## ZnHfRuO6 [P-421m]
r2SCAN meta-GGA results
average volume per atom: 11.5 Å^3/atom

## BaYO(BO3) [P3121]
r2SCAN meta-GGA results
net spin moment: 0.00 μB/atom

## Cu4TbAg4K3Rb2F32 [P4]
HSE06 hybrid DFT results
E_form: -1.91 eV per atom

## RuFePb2O6 [C2/m]
r2SCAN meta-GGA results
E_form: -1.30 eV per atom

## NbZnF6 [P63/mmc]
r2SCAN meta-GGA results
average volume per atom: 16.0 Å^3/atom

## CrYC2 [P63/mmc]
r2SCAN meta-GGA results
maximum local magnetic moment: 1.58 μ_B
magnetic polarization J: 0.00 T
spin polarization ratio at the Fermi energy (absolute value): 0.00 %
energy of the lowest non-ferromagnetic order relative to the ferromagnetic state: -92 meV per magnetic atom

## PdYAs [Pnma]
r2SCAN+rVV10 results
density: 7.87 g/cm³
energy above the lowest-energy combination of other phases: -8 meV/atom
E_coh: 5.28 eV per atom
total density of states (TDOS) at EF: 0.02 per eV per atom

## NbOF [P-1]
r2SCAN meta-GGA results
calculated minimum direct band gap: 0.35 eV

## Ir2AsO5 [P21/c]
r2SCAN+rVV10 results
E_form: -0.97 eV per atom

## HgCd2TeSe2 [Imm2]
r2SCAN meta-GGA results
E_form: -0.54 eV per atom

## thulium monotelluride (TmTe) [P63/mmc]
r2SCAN meta-GGA results
average volume per atom: 28.1 Å^3/atom
experiment: TmTe (Fm-3m): volume = 31.82 Å³/atom (diffraction)

## Nb5Mn2O4 [I4/mmm], (114) face, spin polarization neglected
r2SCAN meta-GGA results
E_vac − EF: 4.35 eV

## alpha-gallium germanium telluride
r2SCAN+D4 results
density: 5.37 g/cm³
energy above the lowest-energy combination of other phases: -3 meV/atom
experiment: density = 5.3 g/cm³ (rhombohedral, directly measured, below X-ray density)

## Al2IrO5 [P-3m1]
r2SCAN meta-GGA results
remark: the magnetic order is undecided
net spin moment: 0.00 μB/atom

## SnAuF3 [P-1]
r2SCAN+rVV10 results
average volume per atom: 15.8 Å^3/atom

## Cr3FeTe6 [P-31c]
r2SCAN meta-GGA results
maximum local magnetic moment: 3.25 μ_B
magnetic polarization J: 0.57 T
spin polarization ratio at the Fermi energy (absolute value): 29 %
energy of the lowest non-ferromagnetic order relative to the ferromagnetic state: 13 meV per magnetic atom